DFT results

DFT-PBEsol gives Ba$_2$CaB$_2$Se$_4$S$_2$ in P-1, triclinic a lattice constant a of 6.672 Å, a lattice constant b of 6.743 Å, a lattice constant c of 8.035 Å, a density of 4.266 g/cm³ and a mean distance to the nearest neighbour of 2.213 Å.
MACE-MPA-0 (machine-learned potential) predicts that Ba$_2$Pd$_3$Ga in Pmm2, orthorhombic has a lowest optical phonon at the zone centre (negative if imaginary) of 47.97 cm⁻¹.
MS-PBEl predicts that IrCo$_2$GeSi$_2$ in P4mm, tetragonal has a theoretical band gap of 0.00 eV.
DFT-HSE06 gives Sr$_3$AsBi in Pmmn, orthorhombic a theoretical smallest direct gap of 1.199 eV.
PET-OMAD-S (machine-learned potential) gives TiPd3 in I4/mmm a volume of 14.5 Å³/atom. Measurements on TiPd3 (Pm-3m) find a volume of 13.94 Å³/atom (diffraction).
PET-OMAD-S (machine-learned potential) gives CaZnGa2 in R-3m a lowest optical phonon at the zone centre (negative if imaginary) of 61.52 cm⁻¹.
vdW-DF3-opt1 predicts that InAl$_6$P$_7$ in R3m, rhombohedral has a theoretical smallest direct gap of 2.010 eV.
HSEsol gives Y$_3$LuCo$_4$ in Cm, monoclinic (at 5 GPa) (remark: doubtful: it relaxed to a cell whose proportions differ from the given one's by over 8%) a density of states within about 0.2 eV of the Fermi level of 0.384 states/eV per atom.
DFT-PBEsol gives Rb$_2$YScSeS$_3$ in Pm, monoclinic a volume of 25.7 Å³/atom.
mBJ gives RbAu$_2$PSe$_4$ in I222, orthorhombic (at 1.5 GPa) a theoretical band gap of 1.34 eV.
DFT-r2SCAN predicts that Ba$_2$ZrTaO$_6$ in Fm-3m, cubic has a volume of 14.3 Å³/atom.
DSH predicts that Y4Se3SCl4 in Fmm2 (+1.5% shear strain between [100] and [001]) has a theoretical band gap of 4.20 eV.